Simulation summary

PBEsol run on Cs2PdF6 (P-3m1), at 20 GPa (remark: without LO-TO splitting) finished: highest phonon wavenumber at q = 0 (without LO–TO splitting) = 641 cm-1
vdW-DF2 run on AuPd2Lu (C2/m) finished: D(E) averaged from about 0.4 eV below to about 0.4 eV above EF = 0.233 states/eV per atom
vdW-DF2 run on CaMg2Pt2 (I4/mmm) finished: ΔEf = -1.05 eV atom⁻¹
HSE06 run on half-Heusler PtTiGe, under uniaxial strain of +2% in the [001] direction, other dimensions fixed (remark: without LO-TO splitting) finished: highest phonon wavenumber at q = 0 (without LO–TO splitting) = 244 cm-1
HSE06+BSE run on LiScO2 (R-3m) finished: lowest direct exciton binding energy = 0.601 eV, excitation energy of the lowest-lying bright excitonic state = 4.793 eV, RI at 589 nm (incl. excitons) = 1.965
r2SCAN run on Ga3In4N7 (R3m) finished: ΔEf = -0.25 eV atom⁻¹
HSE06+D3 run on AgH4MoNO4 (I-4) finished: theoretical band gap = 4.52 eV
HSE06+D3(BJ) run on F (I4/m), at 0.5 GPa finished: theoretical minimum direct energy gap = 6.848 eV
r2SCAN run on ordered TaZrGe0.5Si0.5 (P4mm) (remark: without LO-TO splitting) finished: highest phonon wavenumber at q = 0 (without LO–TO splitting) = 382 cm-1
DD-RSH-CAM run on AlAgS2 (P3m1), (11-20) biaxial strain, ε∥ = +1.5%, ε⊥ = 0 finished: theoretical band gap = 2.95 eV [lab value: unstrained AlAgS2 (I-42d): band gap = 3.13 eV (single crystal, room-temperature gap)]
MACE-MPA-0 (machine-learned potential) run on ordered Hf0.5Ti0.5Se2 (Pmn21) finished: ΔEf = -1.05 eV atom⁻¹
WC run on GaAl2N3 (Imm2), +1.5% uniaxial strain along [001] finished: theoretical band gap = 3.16 eV [lab value: GaAl2N3 (alloy, P63mc): band gap = 4.87 eV (film, optical transmittance and reflectance)]
HSE06 run on CuBr3 (R-3m) finished: lowest zone-center optical phonon frequency (negative if imaginary) = -68.78 cm-1
HISS run on CdPd6Hf (P4/mmm) finished: D(E) averaged from about 0.2 eV below to about 0.2 eV above EF = 0.239 states/eV per atom
HSE06 run on c-BAs, under uniaxial strain of +3% in the [001] direction, other dimensions fixed finished: lowest zone-center optical phonon frequency (negative if imaginary) = 694.8 cm-1
PBEsol+SOC run on SnCu6Sb (Fm-3m) finished: D(E) averaged from about 0.2 eV below to about 0.2 eV above EF = 0.278 states/eV per atom
rVV10 run on HfCl2IBr (Pc) finished: ΔEf = -1.75 eV atom⁻¹
r2SCAN run on BaSr4Ca (P4/mmm) finished: D(E) averaged from about 0.2 eV below to about 0.2 eV above EF = 1.264 states/eV per atom, G_VRH = 5.52 GPa, E_Hill = 14.28 GPa, C11 = 13.94 GPa, C12 = 12.61 GPa, C13 = 8.88 GPa
rVV10 run on ordered Hf0.5Zr0.5SeTe (P-6m2) (remark: without LO-TO splitting) finished: highest phonon wavenumber at q = 0 (without LO–TO splitting) = 223 cm-1
HSE06 run on InGeCrF6 (P3), -0.75% strain applied along the [11-20] axis finished: maximum spin magnetic moment on a single atom = 2.577 μ_B
r2SCAN run on Al2S2Se (I41md) finished: D_calc = 2.664 g/cc, average nearest-neighbour interatomic distance = 2.287 Å, a-axis lattice constant = 6.864 Å, unit-cell parameter c = 10.43 Å, mean Al-site bond distance (CN = 4) = 2.307 Å
HSE06 run on Ag2LaSrSi2 (P-3m1) finished: theoretical band gap = 0.00 eV
HSE06 run on T2-Al2MgC2 finished: theoretical band gap = 2.51 eV
HSE06+BSE run on ordered K0.5Na0.5CaClBr2 (Amm2) finished: lowest direct exciton binding energy = 0.711 eV, excitation energy of the lowest-lying bright excitonic state = 4.949 eV, RI at 589 nm (incl. excitons) = 1.885